Compound & Symmetry & System & Method & Remark & Result & measured \\
\hline
ZnCu2GeSTe3 & Amm2 & - & PBEsol & - & cell volume per atom 24.4 Å^3/atom & - \\
MgCa5Te5S & Cm & -0.75% biaxial strain in the (100) plane & r2SCAN & - & hole conductivity effective mass (directional harmonic mean) 0.426 m_0; strain energy E_s 0.909 meV/atom; mean in-plane stress σ_∥ (positive = tensile) -0.615 GPa & - \\
Cu4Fe3 & R3 & +4.5% biaxial strain in the (10-10) plane & r2SCAN & - & density of states within about 0.2 eV of the Fermi energy 0.611 states/eV per atom; spin polarisation near the Fermi level -53.21 %; highest spin magnetic moment among all atomic sites 2.947 μB & - \\
HfLi2K2Te4 & C2/m & - & r2SCAN & - & cell volume per atom 30.1 Å^3/atom & - \\
LiCu3 & Pm-3m & - & optB86b-vdW & - & density of states within about 0.2 eV of the Fermi energy 0.323 states/eV per atom; Hill shear modulus 39.03 GPa; Young's modulus E in the Hill approximation 103.5 GPa; elastic stiffness coefficient c11 124.7 GPa; elastic stiffness coefficient c12 86.36 GPa; elastic stiffness coefficient c44 62.57 GPa & - \\
SrBr2 & R-3m & - & LDA & - & hole conductivity effective mass (directional harmonic mean) 0.882 m_0 & - \\
TlPbI2Br & Pmmm & at 0.5 GPa & r2SCAN & - & maximum distance from Br to its first-shell neighbors 2.855 Å; (V − V_0)/V_0 -2.747 % & - \\
CClN & Pmmn & on the lattice of CBrN & HSE06+D3 & - & m_e* 0.75 m_0 & - \\
CoSn8 & P-62m & - & PBEsol+DMFT & - & largest persistent d-electron local moment in the paramagnet 0.156 μB; max. instantaneous d moment 1.385 μB; QP mass enhancement 1.105 & - \\
FeLa2LiO6 & R-3 & - & HSEsol & not the ground state & magnetization M 0.30 μB/atom & - \\
Ni2KS2 & I4/mmm & - & PBEsol & - & enthalpy of formation -0.67 eV atom⁻¹ & - \\
ScTaO4 & Cmmm & -1% uniaxial strain along [010] & SevenNet-0 (machine-learned potential) & - & cell volume per atom 12.2 Å^3/atom & - \\
UPdAs2 & P4/nmm & - & optB86b-vdW+U & - & magnetization M 0.30 μB/atom & - \\
Zr3Se2 & I4/mmm & at 3 GPa & MS-PBEl & - & theoretical VBM–CBM gap 0.00 eV & - \\
GaAlP2 & P3m1 & +1% biaxial strain in the (0001) plane & GFN1-xTB (tight binding) & - & strain energy E_s 2.114 meV/atom; mean in-plane stress σ_∥ (positive = tensile) 1.516 GPa & - \\
Hf2SnSSe5 & P3m1 & -1% biaxial strain in the (0001) plane & r2SCAN+D3(BJ) & - & theoretical direct band gap 1.331 eV & - \\
Mn3NaO6 & C2/m & - & PBEsol & - & highest spin magnetic moment among all atomic sites 2.513 μB & - \\
GaCoCu2Se4 & Fmm2 & spins 120° spiral & PBEsol & - & magnetization M 0.00 μB/atom & - \\
TiScP2 & R-3m & on the lattice of ScHfP2 & MACE-MPA-0 (machine-learned potential) & - & elastic stiffness coefficient c44 79.40 GPa; ν_VRH 0.137; polycrystalline longitudinal elastic wave velocity v_l 6.743 km/s; polycrystalline transverse sound velocity 4.374 km/s; θ_D from the mean sound velocity 545.4 K & - \\
CuLa2N3 & Immm & -1.2% biaxial strain in the (100) plane & PBEsol & - & magnetization M 0.04 μB/atom & - \\
PtTaSe4 & P2/m & - & rev-vdW-DF2 & - & enthalpy of formation -0.46 eV atom⁻¹ & - \\
Pd10InHgSe2 & I4/mmm & +1% biaxial strain in the (001) plane & r2SCAN & - & cell volume per atom 16.7 Å^3/atom & - \\
C8H10FNO & P-1 & - & HSE06+D3 & doubtful & hole conductivity effective mass (directional harmonic mean) 4.443 m_0 & - \\
TaTiNb5Pd & Immm & -2.4% uniaxial strain along [100] & BEEF-vdW & - & cell volume per atom 17.5 Å^3/atom & - \\
In2ScYN4 & R3m & +2% biaxial strain in the (0001) plane & MACE-MPA-0 (machine-learned potential) & - & strain energy E_s 11.14 meV/atom; mean in-plane stress σ_∥ (positive = tensile) 6.584 GPa & - \\
C4Cl3CoO4Sn & R3 & - & LDA+U & - & theoretical VBM–CBM gap 2.76 eV & - \\
Cd3MgS4 & P21/m & - & optPBE-vdW & - & theoretical VBM–CBM gap 0.57 eV & - \\
CH5NS2 & Pc & at 4 GPa & HSE06+D3 & - & a-axis length 3.776 Å; unit-cell parameter b 5.186 Å; unit-cell parameter c 9.966 Å; density ρ 1.620 g/cm³; average distance from each atom to its closest neighbor 1.184 Å; mean distance between the S site and its first-shell neighbors 1.659 Å & - \\
CaBa2F6 & I4/mmm & - & AM05 & - & theoretical direct band gap 6.341 eV & - \\
Rb2AsGeH & P21/m & - & rev-vdW-DF2 & - & theoretical direct band gap 0.227 eV & - \\
Zr3GeO8 & I-42m & at 3 GPa & r2SCAN & - & theoretical direct band gap 4.790 eV & - \\
WC-type ZrTe & - & +3% uniaxial strain along [1-100] & PBEsol & - & cell volume per atom 23.7 Å^3/atom & unstrained ZrTe (P-6m2): volume = 23.68 Å³/atom (diffraction) \\